With DFT-r2SCAN, we obtain for BN: monolayer hexagonal BN with 1 B, 1 F and 1 O added, and 2 N removed, structure 451ef9 an energy relative to the initial configuration of -0.63 eV.
Calculations on Cu2Zn2O3 (C2) with DFT-r2SCAN yield a ρ of 5.70 g/cm^3, an energy above the lowest-energy combination of other phases of 178 meV atom⁻¹ and an atomization energy per atom of 3.73 eV/atom.
With r2SCAN+rVV10, we obtain for orthorhombic Rb2Sn2O3 (rubidium tin oxide) (Pmn21, #31) an average volume per atom of 24.2 Å³ per atom. As measured, Rb2Sn2O3 (R-3m) has a volume of 23.07 Å³/atom (diffraction).
Calculations on the (001) surface of Hf2Re (I4/mmm) with DFT-PBE yield a surface energy γ of 1.29 J/m^2.
Calculations on cubic La2CrH6 (lanthanum chromium hydride) (Fm-3m, #225) with DFT-r2SCAN yield an average volume per atom of 11.3 Å³ per atom.
Calculations on WSe2 with Nb impurities at 10^20.65 cm⁻³, grown at 1100 °C under conditions corresponding to 0.6 on a scale from anion-poor (0) to anion-rich (1) with VASP (PBEsol) yield a log₁₀ of the free-hole density nh in cm⁻³ of 20.65, an acceptor level above the valence band maximum of 0.0789 eV, a log₁₀(solubility/cm⁻³) of 21.23 and a dopant supersaturation of -0.415 eV.
Calculations on Cu2O with Na impurities at 10^17.5 cm⁻³, grown at 450 °C under conditions corresponding to 1 on a scale from anion-poor (0) to anion-rich (1) with HSE06 defect energies with PBEsol corrections (remark: an upper limit) yield a base-10 logarithm of the compensating charge per cubic centimeter of 12.
Calculations on Rh2O3(II)-type diindium trioxide with DFT-HSE06 yield a calculated lowest direct bandgap of 2.48 eV. Measurements on In2O3 (Ia-3) find a band gap of 2.6 eV.